Calculated properties

Cd$_2$Al$_2$O$_4$Se (P$\bar{3}$m1)
functional: HSE06+D3(BJ)
D(E) averaged from about 0.2 eV below to about 0.2 eV above E$_F$: 0.042 states/eV per atom

Sr$_2$Zn$_2$As$_3$ (C2/m)
functional: r2SCAN
smallest first-neighbour distance of strontium: 3.090 Å
maximum first-shell bond length around strontium: 3.429 Å

CsTaI$_3$ (P6$_3$/mmc)
functional: r2SCAN
remark: doubtful: the k-mesh, or the interpolation on it, may be too coarse
D(E) averaged from about 0.2 eV below to about 0.2 eV above E$_F$: 0.335 states/eV per atom

HfAlGe (Cmcm)
functional: vdW-DF-C09
remark: doubtful: it includes the strain energy of another functional's geometry
heat of formation: -0.48 eV/atom

Mg3Mn3Se2Te4 (P3m1)
functional: PBEsol
lowest optical phonon frequency at Γ (imaginary shown as negative): 24.90 cm-1

Mn$_4$FeRu$_3$Ni$_4$Sn$_4$ (P$\bar{4}$3m)
functional: r2SCAN
mean atomic volume: 14.3 A^3/atom

LaLuAl2O6 (P4/mmm)
functional: HSE06+BSE
n$_{BSE}$(589 nm): 2.165

AgTl5 (P4/mmm)
functional: r2SCAN
mean atomic volume: 27.7 A^3/atom

YCuSi (P6$_3$/mmc)
functional: r2SCAN
elastic stiffness coefficient c$_{33}$: 110.1 GPa
elastic stiffness coefficient c$_{44}$: 62.71 GPa
ν$_{VRH}$: 0.252
v$_L$ (polycrystal): 5.803 km s⁻¹
transverse wave speed c$_T$ in a polycrystalline solid: 3.340 km s⁻¹
θ$_D$^el: 416.6 K

LaAgTiO4 (P4/nmm), at 6 GPa
functional: PET-OMAD-S (machine-learned potential)
mean atomic volume: 12.6 A^3/atom
expt.: LaAgTiO4 (P4/nmm) at ambient pressure: volume 13.31 Å³/atom (diffraction)

LaAlSe3 (R-3c)
functional: HSE06
mean atomic volume: 23.7 A^3/atom

Ta$_2$NbW$_5$ (Fmmm)
functional: WC
calculated E$_g$: 0.00 eV

Si4CSn2Ge (P1)
functional: r2SCAN
D(E) averaged from about 0.4 eV below to about 0.4 eV above E$_F$: 0.253 states/eV per atom
total energy with respect to the Cm configuration with 100% unlike-atom pairs: -62.80 meV/atom

SrRu$_2$Pb$_2$ (I4/mmm)
functional: PBEsol+SOC
D(E) averaged from about 0.2 eV below to about 0.2 eV above E$_F$: 0.614 states/eV per atom

La$_2$Au$_6$Al (P$\bar{3}$m1), [0001] axis strained uniaxially by -1.6%
functional: HSE06
remark: doubtful
strain energy: 1.275 meV/atom

CoPt5 (C2/m), at 16 GPa
functional: PBEsol
net magnetization: 0.51 Bohr magnetons per atom

rock-salt GeS
functional: r2SCAN
crystallographic density D$_x$: 4.449 g/cm³
nearest-neighbor distance averaged over all atoms: 2.693 Å
lattice parameter a: 5.386 Å
mean S-site bond distance (CN = 6): 2.693 Å
expt.: GeS (amorphous): density 3.31 g/cm³

Y$_4$Co$_2$Sn$_5$ (C2/m)
functional: HSE06
remark: doubtful: it includes the strain energy of another functional's geometry
heat of formation: -0.57 eV/atom

CuInSnTeSe$_3$ (P1), [010] axis strained uniaxially by +2.4%
functional: TPSSh
calculated E$_g$: 1.03 eV

TaNbC2 (C2/m)
functional: rVV10
remark: doubtful: it includes the strain energy of another functional's geometry
heat of formation: -0.57 eV/atom

CrCoTe (Cmcm), at 4 GPa
functional: HSE06+D3(BJ)
calculated E$_g$: 0.00 eV

SrAg$_2$Te$_2$ (I4/mmm)
functional: PBEsol
hole effective mass (harmonic mean over directions): 0.400 m0
G$_H$: 15.65 GPa
aggregate Young's modulus Y (VRH): 42.51 GPa
ΔE relative to P$\bar{3}$m1: 42.38 meV/atom
ν$_{VRH}$: 0.358

TaVSi$_2$As$_2$ (P4mm), under biaxial strain of +2.4% in the (110) plane
functional: r2SCAN
mean atomic volume: 15.8 A^3/atom

LaCuTiO$_4$ (P4/nmm), pressurized to 9 GPa
functional: r2SCAN
calculated E$_g$: 1.39 eV

In$_3$PAs$_2$ (Pm), ordered, space group Pm, 44% unlike pairs
functional: GFN1-xTB (tight binding)
mean atomic volume: 27.5 A^3/atom

Hf3TiSe8 (R-3m), at 3 GPa
functional: r2SCAN+D3(BJ)
ΔV/V: -7.074 %

NaMnSb$_2$ (P4/nmm)
functional: PET-OMat-S (machine-learned potential)
lowest optical phonon frequency at Γ (imaginary shown as negative): -93.93 cm-1

HgZnS$_2$ (R3m)
functional: Stillinger-Weber (force field)
mean atomic volume: 22.3 A^3/atom

C$_6$H$_{13}$ClN$_2$ (Cmc2$_1$), pressurized to 2 GPa
functional: r2SCAN+D3(BJ)
remark: doubtful: two programs disagree under rVV10
electron effective mass: 1.10 m0

CoPtNi$_5$ (R3m)
functional: MACE-MPA-0 (machine-learned potential)
elastic stiffness coefficient c$_{44}$: 80.37 GPa
ν$_{VRH}$: 0.308
v$_L$ (polycrystal): 5.559 km s⁻¹
transverse wave speed c$_T$ in a polycrystalline solid: 2.928 km s⁻¹
θ$_D$^el: 426.8 K

Y$_4$Ir$_7$Si$_6$ (Im$\bar{3}$m)
functional: PET-OMAD-S (machine-learned potential)
G$_H$: 107.0 GPa
aggregate Young's modulus Y (VRH): 266.8 GPa
elastic stiffness coefficient c$_{11}$: 294.0 GPa
elastic stiffness coefficient c$_{12}$: 116.2 GPa
elastic stiffness coefficient c$_{44}$: 121.1 GPa
ν$_{VRH}$: 0.247

Hf$_3$GeO$_8$ (Cmmm)
functional: HSE06
calculated E$_g$: 2.80 eV